ZnSc2Se4 [Fd-3m] / DFT-r2SCAN / density: 4.691 g cm⁻³ / average nearest-neighbor distance ⟨dNN⟩: 2.535 Å / cell length a: 11.01 Å / avg. distance from Zn to its 4 NNs: 2.467 Å [measured: a = 10.942 Å (powder XRD)]
TaNi9Sb2 [P4/mmm], Nb substituting for Ta, 1 in 4 / DFT-r2SCAN / DOS within ~0.4 eV of EF: 0.646 states/eV per atom
tungsten diarsenide [Cmc21, #36] / DFT-HSE06 / calculated bandgap energy: 0.00 eV
scandium lithium silver selenide Sc4Li3AgSe8 [I-4, #82] / PET-OMat-S (machine-learned potential) / polycrystalline transverse sound velocity: 2.358 km/s / Debye temperature from elastic wave velocities: 282.1 K
Pb2AlTaO6 [R-3], Si substituting for Al, 1 in 4 / DFT-PBEsol (remark: doubtful: the moment doesn't fit the electron count, so bands are partly filled on this k-mesh) / total magnetic moment per cell: 0.777 μB / maximum local spin moment: 0.059 μB
uranium vanadium oxide UV2O6 [P-31m, #162], Fe-for-vanadium substitution, 1/6 substitution / HISS / total magnetic moment per cell: 15 μB / maximum local spin moment: 4.109 μB
manganese nickel germanide MnNi4Ge [C2/m, #12] / DFT-PBEsol / longitudinal acoustic velocity (polycrystalline average): 5.748 km/s / polycrystalline transverse sound velocity: 2.868 km/s / Debye temperature from elastic wave velocities: 430.4 K
palladium copper germanide Pd6Cu2Ge [P-62m, #189], (10-10) face, 12.5-Å-thick slab / DFT-r2SCAN / E_vac − EF: 4.72 eV
GeIr2Mg4Si [P-6m2, #187], Al-for-Ge substitution, 1/4 substitution / DFT-r2SCAN / substitutional energy: -0.15 eV
hexagonal BaFeO3 / DFT-r2SCAN / formation energy: -2.24 eV per atom
As4Au2F23O [P1, #1] / DFT (LDA) / DOS within ~0.4 eV of EF: 0.109 states/eV per atom
RuRh2Co2Al5 [Cm], (010) surface, 4.1 Å film / DFT-PBEsol / net spin moment: 0.22 μB/atom
La3ZnAl3Si2 [P-62m] / SevenNet-l3i5 (machine-learned potential) / formation energy: -0.59 eV per atom
y-yttrium disilicate, Ti-for-Y substitution, 1/8 substitution / DFT-PBEsol / total magnetic moment per cell: 1 μB / maximum local spin moment: 0.749 μB
TiTa3O6 [R-3] / DFT-HSE06 / calculated width of the largest electronic gap close to EF: 1.270 eV / calculated ε(lowest unoccupied) − ε(highest occupied): 1.270 eV
Cu8Ni4InSn3 [I4mm] / SOGGA11 / DOS within ~0.4 eV of EF: 0.460 states/eV per atom